## MgO(001) surface (No. 225), film thickness 8.5 Å
vdW-DF results
calculated direct gap Eg,dir: 3.682 eV
measured: bulk MgO (rock-salt, Fm-3m): band gap = 8.0 eV (approximate value)

## 3C-AlN(110) surface, film thickness 10.9 Å
PBE results
calculated direct gap Eg,dir: 2.738 eV
measured: AlN (F-43m): smallest direct gap = 5.93 eV (film, spectroscopic ellipsometry)

## akimotoite (MgSiO3) (R-3)
PBE0@PBE results
calculated direct gap Eg,dir: 8.393 eV
measured: MgSiO3 (enstatite, Pbca): band gap = 8.8 eV (300 K, normal-incidence specular reflectance)

## MgGeO2 (Pnma)
GLLB-SC results
calculated direct gap Eg,dir: 2.330 eV

## ordered PbS0.5Se0.5(110) surface (No. 99), film thickness 18.4 Å
HSE06 results
calculated direct gap Eg,dir: 1.381 eV
measured: bulk PbS0.5Se0.5 (alloy, Fm-3m): band gap = 0.33 eV (300 K)

## α-RbC2N3(010) surface, film thickness 9.8 Å
HSE06@PBE results
calculated direct gap Eg,dir: 5.571 eV

## orthorhombic MgGeN2(100) surface (No. 33), film thickness 8.2 Å
HSE06@PBE results
calculated direct gap Eg,dir: 2.640 eV
measured: MgGeN2 (Pna21): band gap = 4.28 eV (film, optical transmittance)

## rock-salt RbF(001) surface (No. 225), film thickness 14.4 Å
AM05 results
remark: doubtful
calculated direct gap Eg,dir: 5.534 eV
measured: bulk RbF (rock salt, Fm-3m): band gap = 10.3 eV (mostly low-temperature values)